[DFT-LDA] C2Cl4N3P (space group No. 63), at a pressure of 0.5 GPa: average volume per atom = 16 Å^3/atom
[DFT (PBEsol)] Ca4ZnO5 (space group No. 79), biaxial ε∥ = +1.5%, (001) plane: average volume per atom = 13 Å^3/atom
[DFT (PBEsol)] Sc2MnTeO8 (space group No. 65), spin-unpolarized: average volume per atom = 11 Å^3/atom
[DFT (r2SCAN)] Mo4GaGeC2 (space group P-6m2), -4.5% uniaxial strain along [0001]: average volume per atom = 13 Å^3/atom
[OFR2] Ti2HfC (space group No. 194): average volume per atom = 15 Å^3/atom
[rVV10] C7H8Se (space group No. 4), at a pressure of 1 GPa: average volume per atom = 10 Å^3/atom
[HSE12s] Nb8Au (space group I4/mmm), -1% biaxial strain in the (001) plane: average volume per atom = 18 Å^3/atom
[DFT (PBEsol)] In2CoSn (space group F-43m): average volume per atom = 20 Å^3/atom
[DFT (PBEsol)] CuAgCdGeSe2Te2 (space group P1), -2% uniaxial strain along [010]: average volume per atom = 27 Å^3/atom
[SevenNet-l3i5 (machine-learned potential)] PaAsTe (space group No. 129): average volume per atom = 26 Å^3/atom
[r2SCAN+D3(BJ)] Zr2Sn2S5Se3 (space group No. 156): average volume per atom = 24 Å^3/atom
[DFT (PBEsol)] Ba3Ge2Si2 (space group No. 71), at a pressure of 3 GPa: average volume per atom = 27 Å^3/atom
[DFT (r2SCAN)] InN (space group No. 187): average volume per atom = 13 Å^3/atom [observed: InN (P63mc): volume 15.39 Å³/atom (diffraction)]
[DFT (r2SCAN)] MgCdS2 (space group No. 26): average volume per atom = 24 Å^3/atom
[PET-OMAD-S+D3(BJ) (machine-learned potential)] RbAuSe (space group Cmcm), +1% biaxial strain in the (001) plane: average volume per atom = 29 Å^3/atom [observed: unstrained RbAuSe (Cmcm): volume 31.76 Å³/atom (diffraction)]
[SevenNet-0+D3(BJ) (machine-learned potential)] Hf2N2Se (space group No. 164): average volume per atom = 15 Å^3/atom